CdZn3S2Se2 (space group P3m1) by DFT (PBE) -> volume 23.2 Å³ per atom
Mo2S3Se (space group Pmm2), +1.2% biaxial strain in the (010) plane by PBE+D3(BJ) -> volume 18.2 Å³ per atom
Li2MnF6 (space group P-31c) by MACE-MPA-0 (machine-learned potential) -> volume 11.1 Å³ per atom [experiment: Li2MnF6 (P-3m1): volume = 10.44 Å³/atom (diffraction)]
D022 Al₃V, +1.2% biaxial strain in the (001) plane by DFT (r2SCAN) -> volume 14.7 Å³ per atom